Computed values

HSE06 gives KCaCO$_{3}$F (P$\bar{6}$m2, #187) a calculated band gap of 6.06 eV.

PBEsol predicts that ScTaNb$_{2}$Mn$_{2}$ (Imm2, #44) has a density of states within about 0.2 eV of the Fermi level of 0.733 states/eV per atom.

LDA predicts that ε-FeSi (P2$_{1}$3, #198) (+2.4% uniaxial strain along [001]) (remark: doubtful: the gap is so narrow that the bands may be crossed or inverted) has a calculated smallest direct gap of 0.123 eV. In experiments on unstrained FeSi (cubic FeSi (B20), P213), the smallest direct gap is 0.07 eV (single crystal, 7 K, spectroscopic ellipsometry).

PBEsol predicts that TiTaO$_{4}$ (P$\bar{4}$m2, #115) (at 8 GPa) has a lattice constant a of 3.428 Å, a lattice constant c of 4.943 Å, a density of 8.369 g/cm³, a mean distance to the nearest neighbour of 1.974 Å, a shortest distance from Ti to its first shell of neighbours of 1.981 Å and a longest distance from Ti to its first shell of neighbours of 1.981 Å.

B3LYP predicts that GeSiO4 (F-43m) has a calculated smallest direct gap of 6.019 eV.

PBEsol predicts that rock-salt InSb (+1.5% biaxial strain in the (001) plane) has a lowest optical phonon at the zone centre (negative if imaginary) of 89.68 cm⁻¹.

PBE predicts that a sheet of Hg6Si2O7 has an ionization energy of 5.58 eV.

PBEsol gives KLiMn$_{3}$O$_{6}$ (C2, #5) (at 12 GPa) (remark: doubtful) a mean electron mass of 3.25 m_e.

PBEsol predicts that 2H-SiC (+1.12% shear strain between [0001] and [1-100]) has an energy relative to the unstrained cell of 0.609 meV/atom and a shear stress of 1.681 GPa.

LAK gives Hf4SSe7 (Cm) (+2.4% biaxial strain in the (100) plane) (remark: doubtful) a mean electron mass of 0.62 m_e.

r2SCAN+rVV10 predicts that SnReSe$_{4}$ (P2/m, #10) (at 1 GPa) has a net moment of 0.11 μB/atom.

rev-vdW-DF2 gives AlB$_{3}$N$_{2}$P$_{2}$ (P$\bar{6}$m2, #187) (remark: doubtful: the gap is so narrow that the bands may be crossed or inverted) a calculated band gap of 0.06 eV.

PBE predicts that ordered LiTa$_{0.5}$Nb$_{0.5}$O$_{3}$ (R3, #146) (+1.5% biaxial strain in the (11-20) plane) has a lattice constant c of 14.17 Å, a density of 5.752 g/cm³, a mean distance to the nearest neighbour of 1.937 Å, a shortest distance from Ta to its first shell of neighbours of 1.900 Å, a longest distance from Ta to its first shell of neighbours of 2.167 Å and a strain normal to the (11-20) plane of -0.888 %.

GFN1-xTB (tight binding) gives SnSi$_{5}$ (C2/m, #12) a shear modulus (Hill average) of 37.28 GPa, a Young's modulus (Hill average) of 97.09 GPa, a Poisson's ratio (Hill average) of 0.302, a Vickers hardness (empirical estimate) of 5.629 GPa, a longitudinal speed of sound in a polycrystal of 6.554 km/s and a transverse speed of sound in a polycrystal of 3.489 km/s.

r2SCAN gives ScZn2Se3F (P-6m2) (at 8 GPa) a volume of 16.3 Å³/atom.

PBE0@PBE predicts that a two-dimensional structure of Bi$_{3}$AsSe$_{6}$ (remark: doubtful) has an ionization energy of 6.47 eV.

PET-MAD-S 1.6 (machine-learned potential) predicts that Ga$_{5}$N$_{2}$P$_{2}$As (R3m, #160) (+2% uniaxial strain along [0001]) has a volume of 17.2 Å³/atom.

GFN1-xTB (tight binding) predicts that zinc-blende InP (F-43m) (+1% biaxial strain in the (001) plane) has a volume of 26.9 Å³/atom. Experimentally, unstrained InP (F-43m) has a volume of 25.41 Å³/atom (diffraction).

MACE-MPA-0 (machine-learned potential) gives CoNi$_{4}$Si$_{10}$ (I4/mmm, #139) (+0.5% biaxial strain in the (001) plane) a volume of 13.4 Å³/atom.

HSE06@PBE gives Sn2GeSi3N8 (Pm) (+2.4% uniaxial strain along [001], other dimensions held) a calculated band gap of 3.14 eV.

PBEsol predicts that Ca$_{3}$Ag$_{3}$PAs$_{2}$ (P$\bar{6}$, #174) (-2.4% biaxial strain in the (0001) plane) has a strain normal to the (0001) plane of 1.829 %.

HSE06@PBE gives a two-dimensional structure of In$_{2}$GaSe$_{2}$S (+1.5% uniaxial strain along a shortest lattice vector) a calculated band gap of 2.30 eV.

PET-OMat-S (machine-learned potential) predicts that ilmenite NaSbO$_{3}$ (R$\bar{3}$, #148) (-0.5% biaxial strain in the (0001) plane) has an energy relative to the unstrained cell of 0.564 meV/atom and a mean in-plane stress, positive in tension of -1.340 GPa.

r2SCAN predicts that AuCuSn$_{2}$ (P3m1, #156) (-2.4% biaxial strain in the (0001) plane) has a volume of 20.1 Å³/atom.